Rb3Ti3O(PO4)3(P2O7) (Pca21): theory against experiment

Band gap. Calculations give 4.39 eV with HSE, 2.74 eV with GGA-PBEsol, 3.11 eV with r2SCAN+D3, 2.73 eV with vdW-DF-cx, 2.52 eV with RPBE, 3.97 eV with r2SCANh, on the r2SCAN structure, 4.34 eV with HSE06, on the r2SCAN structure, 2.54 eV with revPBE, 2.70 eV with PBE+D3, 2.85 eV with LDA, 3.26 eV with mBJ, on the r2SCAN structure, 5.53 eV with r2SCAN0, 2.61 eV with GGA-PBE and 5.17 eV with PBE0. Experiment gives 3.54 eV (orthorhombic, UV-Vis diffuse reflectance).